DFT results

GFN1-xTB (tight binding) predicts that 8H-SiC in P63mc (started as P63mc (form 2)) has a calculated bandgap of 2.16 eV. Measurements on it find a band gap of 2.86 eV (8H, indirect, exciton gap).
PBE+D3(BJ) predicts that Al2PAs in P-4m2 (-1% biaxial strain in the (001) plane) has a calculated bandgap of 1.12 eV.
HSEsol gives ceria (CeO2) (-1.5% biaxial strain parallel to (001)) a calculated bandgap of 3.56 eV. Experimentally, unstrained CeO2 (Fm-3m) has a band gap of 3.2 eV (approximate value).
PBE0@PBE predicts that orthorhombic CaCl2 in Pnnm, #58 has a calculated bandgap of 8.02 eV. As measured, it has a band gap of 10.5 eV (single crystal, XPS and quantum yield).
HSE06 gives Al1 As1 B1 N1 in R3m, #160 ([0001] axis strained by -3%, remaining dimensions unchanged) a calculated bandgap of 1.14 eV.
GW (G0W0 from PBE) predicts that ordered Ge0.25Si0.75 in P3m1, #156 has a calculated bandgap of 0.85 eV.
HSE06@PBE gives zinc-blende BP in F-43m (at 5 GPa) a calculated bandgap of 1.93 eV. In experiments on BP (adamantine, F-43m) at ambient pressure, the band gap is 2.0 eV (300 K).
TPSS gives delta-TiH2 a calculated bandgap of 0.00 eV. In experiments on TiH2 (Fm-3m), the band gap is 0 eV (metallic, no gap).
HSE06@PBE predicts that Li2 N2 Zr1 in P-3m1, #164 (uniaxial strain ε = +2% along [11-20]) has a calculated bandgap of 2.93 eV.
HSE06@PBE predicts that Cs1 Na1 S1 in P4/nmm, #129 (at a pressure of 0.5 GPa) has a calculated bandgap of 3.71 eV.
HSE06@PBE predicts that Se1 Zn1 has a calculated bandgap of 2.35 eV. Measurements on Se1 Zn1 (F-43m) find a band gap of 2.58 eV (sphalerite, at Γ).
PBEsol predicts that Al3BN4 in P-43m has a calculated bandgap of 3.23 eV.
HSE06 predicts that NaCl-type BaO has a calculated bandgap of 3.25 eV. When it is measured, the band gap is 3.95 eV.
HSE06@PBE predicts that wulfenite (PbMoO4) has a calculated bandgap of 3.81 eV.
r²SCAN predicts that CaC2-I in I4/mmm, #139 ([110] axis strained by +3%, remaining dimensions unchanged) has a calculated bandgap of 1.81 eV.
LAK gives Mo a calculated bandgap of 0.00 eV. Experiment gives it a band gap of 0 eV (a metal, no gap).
PBE predicts that zinc-blende AlP (-2% biaxial strain parallel to (001)) has a calculated bandgap of 1.45 eV. When unstrained AlP (adamantine, F-43m) is measured, the band gap is 2.41 eV (300 K).
GW (G0W0 from PBE) gives rock-salt LiI (at a pressure of 0.5 GPa) a calculated bandgap of 5.98 eV. Experiment gives LiI (Fm-3m) at ambient pressure a band gap of 5.9 eV.
PBE0@PBE gives F6 Na1 Sb1 in Fm-3m, #225 (at a pressure of 3 GPa) a calculated bandgap of 8.65 eV.
LDA gives NiAs-type SnCu in P63/mmc, #194 ([0001] axis strained by +2%, remaining dimensions unchanged) a calculated bandgap of 0.00 eV.
GW (G0W0 from PBE) gives alpha-B in R-3m (-3% biaxial strain in the (0001) plane) a calculated bandgap of 1.32 eV. Experiment gives unstrained B (β-B, R-3m) a band gap of 1.5 eV.
PBE+D3(BJ) gives B2PSb in R3m (+3% uniaxial strain along [0001], other dimensions held) a calculated bandgap of 0.26 eV.
GW (G0W0 from PBE) gives As2 Sr1 Zn2 in P-3m1, #164 a calculated bandgap of 0.92 eV.
r²SCAN gives HfVNb2N4 in P-6m2 a calculated bandgap of 0.00 eV.
HSE06@PBE predicts that cubic GaN has a calculated bandgap of 3.03 eV. In experiments on GaN (F-43m), the band gap is 3.23 eV (zincblende, 298 K).
PBE predicts that fluorite CaF2 has a calculated bandgap of 7.41 eV. Experiment gives it a band gap of 11.8 eV.
HSE06@PBE gives antifluorite Li2O a calculated bandgap of 6.66 eV. As measured, Li2O (Fm-3m) has a band gap of 8.0 eV (single crystal).
PBE predicts that Al2PSb in P-4m2 has a calculated bandgap of 0.65 eV.
PBEsol predicts that L21 TiNi2Ga has a calculated bandgap of 0.00 eV.
PBE0 predicts that B1 PbTe has a calculated bandgap of 1.42 eV. Experimentally, it has a band gap of 0.31 eV (direct).
PBE gives Mo1 N1 Ti1 in I41md, #109 a calculated bandgap of 0.00 eV.
HSE06 gives Cs1 In1 Se2 in I4/mcm, #140 (constrained to the TlInSe2 lattice) a calculated bandgap of 2.37 eV. Experiment gives unstrained Cs1 In1 Se2 (phase not stated) a band gap of 2.81 eV.